Calculated properties

According to PET-OMAD-S (machine-learned potential), orthorhombic CaGe in Cmcm has a bulk modulus B of 48 GPa. According to PET-OMat-S (machine-learned potential), tetragonal Ti2NbC2N in I4mm has a bulk modulus B of 266 GPa. At the PBEsol level, LiNi2Si in Fm-3m shows a bulk modulus B of 165 GPa. At the revPBE level, AgCuSn2 in P-3m1 shows a bulk modulus B of 59 GPa. According to PET-OMAD-S (machine-learned potential), tetragonal B2NP in P-4m2 has a bulk modulus B of 223 GPa. At the PET-OMAD-S (machine-learned potential) level, cubic Ti3CdC in Pm-3m shows a bulk modulus B of 147 GPa. According to PBEsol, tetragonal W2PtAl5 in P4/mmm has a bulk modulus B of 173 GPa. At the PBEsol level, rhombohedral HgZnSSe in R3m shows a bulk modulus B of 60 GPa. At the PBEsol level, Cu3Au-type TiIr3 shows a bulk modulus B of 328 GPa. At the PET-OMAD-S (machine-learned potential) level, β-CuI in P63mc shows a bulk modulus B of 48 GPa. In the lab, CuI (F-43m) shows a bulk modulus of 36.6 GPa (powder, high-pressure neutron diffraction). At the PBEsol level, geikielite (MgTiO3) shows a bulk modulus B of 175 GPa. Experiment gives it a bulk modulus of 161 GPa (single crystal, high-pressure single-crystal X-ray diffraction). According to PBEsol, tetragonal GaAlSb2 in P-4m2 has a bulk modulus B of 53 GPa.